DFT results

r²SCAN run on orthorhombic MoP₂ (Cmc2₁, #36) finished: a-axis lattice constant = 3.160 Å, lattice parameter b = 11.20 Å, c = 5.004 Å [experiment: a = 3.145, b = 11.184, c = 4.984 Å (X-ray powder diffraction, on the paper's own axes)]
GGA-PBEsol run on MoCo2Al (Fm-3m) finished: a-axis lattice constant = 5.820 Å
GGA-PBEsol run on tetragonal CoPt₅Cu₄ (P4/mmm, #123) finished: a-axis lattice constant = 2.720 Å, c = 17.84 Å, volumetric mass density = 16.20 g/cm3, mean nearest-neighbour distance = 2.615 Å, shortest interatomic distance = 2.597 Å
r²SCAN run on tetragonal Y₃Sc₄InN₈ (P-4m2, #115) finished: a-axis lattice constant = 4.693 Å, c = 9.313 Å
r²SCAN run on D03 Fe₃Al, Ge_Al defect, 1 in 8 finished: a-axis lattice constant = 5.780 Å, average distance from the impurity site to the 8 nearest atoms = 2.493 Å, volumetric strain based on volume per atom = -0.311 %
r2SCAN+D3(BJ) run on NbSe2 (P63/mmc), Ge substituting for Nb (site 1 of 2), 1 in 12 finished: a-axis lattice constant = 3.513 Å, c = 24.80 Å, average distance from the impurity site to the 6 nearest atoms = 2.575 Å, volumetric strain based on volume per atom = 1.724 %
HSE run on MgMn2P2O8F2 (P1) finished: a-axis lattice constant = 5.119 Å, lattice parameter b = 5.391 Å, c = 7.424 Å
GGA-PBEsol run on cubic Mo₃Co (Pm-3n, #223), Mn_Co defect, 1 in 8 finished: a-axis lattice constant = 4.834 Å, average distance from the impurity site to the 12 nearest atoms = 2.707 Å, volumetric strain based on volume per atom = 0.231 %
r²SCAN run on orthorhombic CaZr₂Ir₂ (Fmmm, #69) (remark: doubtful) finished: a-axis lattice constant = 6.381 Å, lattice parameter b = 6.382 Å
GGA-PBEsol run on orthorhombic Cu₂MnZrS₄ (Fmm2, #42), Fe_Mn defect, 1 in 4 finished: a-axis lattice constant = 7.601 Å, lattice parameter b = 7.620 Å, c = 10.64 Å, average distance from the impurity site to the 4 nearest atoms = 2.263 Å, volumetric strain based on volume per atom = -0.773 %
r²SCAN run on orthorhombic GaAl₂B₂N₅ (Imm2, #44) finished: a-axis lattice constant = 2.875 Å, lattice parameter b = 14.27 Å, c = 4.209 Å, volumetric mass density = 4.141 g/cm3, mean nearest-neighbour distance = 1.693 Å, mean nearest-neighbor distance d_NN(N) = 1.628 Å
r²SCAN run on orthorhombic TaAu₅ (Amm2, #38), Zr_Ta defect, 1 in 6 finished: a-axis lattice constant = 4.831 Å, lattice parameter b = 2.868 Å, c = 15.23 Å, average distance from the impurity site to the 12 nearest atoms = 2.935 Å, volumetric strain based on volume per atom = 0.721 %
r²SCAN run on CdIn2O4 (I41/amd), Pt substituting for Cd, 1 in 4 (remark: doubtful: the run may have ended in a false, metastable or unconverged electronic or spin state) finished: a-axis lattice constant = 6.539 Å, c = 9.102 Å, average distance from the impurity site to the 4 nearest atoms = 2.179 Å, volumetric strain based on volume per atom = -0.064 %
r2SCAN+D3(BJ) run on trigonal TaMo₃S₇Se (P3m1, #156), P_S defect (site 3 of 7), 1 in 28 finished: a-axis lattice constant = 3.227 Å, c = 24.75 Å, average distance from the impurity site to the 3 nearest atoms = 2.439 Å, volumetric strain based on volume per atom = 0.033 %
r²SCAN run on Cd3Zn2S2Te3 (Cm) finished: a-axis lattice constant = 7.463 Å, lattice parameter b = 4.309 Å, c = 17.92 Å
r²SCAN run on tetragonal ZrTaSi (P4/nmm, #129) finished: a-axis lattice constant = 3.827 Å, c = 7.435 Å, volumetric mass density = 9.156 g/cm3, mean nearest-neighbour distance = 2.744 Å, shortest interatomic distance = 2.706 Å
r²SCAN run on rhombohedral NbMo₇ (R-3m, #166), Zr_Nb defect, 1 in 4 finished: a-axis lattice constant = 8.969 Å, c = 11.00 Å, average distance from the impurity site to the 8 nearest atoms = 2.793 Å, volumetric strain based on volume per atom = 0.527 %
rVV10 run on GdTe3 (Cmcm) finished: a-axis lattice constant = 4.400 Å, lattice parameter b = 26.19 Å, c = 4.394 Å, volumetric mass density = 7.084 g/cm3, mean nearest-neighbour distance = 3.175 Å, mean interlayer distance = 13.10 Å [experiment: a = 4.316, b = 25.6, c = 4.325 Å (295 K, X-ray diffraction, on the paper's own axes)]
r²SCAN run on Co2Pt2Cu (Imm2) finished: a-axis lattice constant = 2.674 Å, lattice parameter b = 3.643 Å, c = 13.41 Å, volumetric mass density = 14.54 g/cm3, mean nearest-neighbour distance = 2.514 Å, shortest interatomic distance = 2.480 Å
r²SCAN run on tetragonal Sc₃InN₄ (I4/mmm, #139) finished: a-axis lattice constant = 4.547 Å, c = 9.123 Å
r²SCAN run on monoclinic Ag₂CdSnS₃Se (Cm, #8), Pb_Ag defect, 1 in 8 finished: a-axis lattice constant = 8.283 Å, lattice parameter b = 8.163 Å, c = 7.324 Å, average distance from the impurity site to the 4 nearest atoms = 2.858 Å, volumetric strain based on volume per atom = 2.306 %
HSE run on ordered inverse spinel Mg₂TiO₄, substitutional vanadium impurity at the Mg site (6-fold site), 1 in 8 finished: a-axis lattice constant = 5.978 Å, c = 8.389 Å, average distance from the impurity site to the 6 nearest atoms = 2.105 Å, volumetric strain based on volume per atom = 0.280 %
HSE run on orthorhombic InGa₄N₅ (Imm2, #44), Si_N defect (next to 2 Ga and 2 In), 1 in 15 finished: a-axis lattice constant = 3.239 Å, lattice parameter b = 16.78 Å, c = 4.653 Å, average distance from the impurity site to the 4 nearest atoms = 2.359 Å, volumetric strain based on volume per atom = 4.443 %
GGA-PBEsol run on orthorhombic TiMoAg₃Al₃ (Pmmm, #47) finished: a-axis lattice constant = 4.030 Å, lattice parameter b = 4.113 Å, c = 7.661 Å, volumetric mass density = 7.171 g/cm3, mean nearest-neighbour distance = 2.734 Å, average distance d_avg from Mo to the 12 nearest atoms = 2.803 Å